{"formula": "cubic PbZrO3", "sg": "Pm-3m", "xc": "GGA-PBEsol", "volume per atom [Å^3/atom]": 14.2, "experiment": "PbZrO3 (Pbam): volume 14.27 Å³/atom (100 K, diffraction)"}
{"formula": "Mg2YPO2", "sg": "I4/mmm", "xc": "GGA-PBEsol", "volume per atom [Å^3/atom]": 14.7}
{"formula": "Pd2AgRu", "sg": "Fm-3m", "xc": "GGA-PBEsol", "volume per atom [Å^3/atom]": 15.1}
{"formula": "CuPt-ordered In₂PAs", "case": "(0001) plane strained biaxially by -2%", "xc": "MACE-MPA-0 (machine-learned potential)", "volume per atom [Å^3/atom]": 27.4}
{"formula": "orthorhombic VMoN₂", "sg": "Pmm2", "xc": "GGA-PBE", "volume per atom [Å^3/atom]": 9.4}
{"formula": "SnPbGeSi", "sg": "Pmm2", "case": "-1.5% biaxial strain in the (001) plane", "xc": "GGA-PBEsol", "volume per atom [Å^3/atom]": 28.6}
{"formula": "monoclinic HfWTi₂Si₄", "sg": "Pm", "case": "+1% axial strain in the [010] direction", "xc": "PET-OMAD-S (machine-learned potential)", "volume per atom [Å^3/atom]": 14.9}
{"formula": "SiC", "sg": "Cm", "xc": "GGA-PBEsol", "volume per atom [Å^3/atom]": 10.4, "experiment": "SiC (R3m): volume 10.35 Å³/atom (diffraction)"}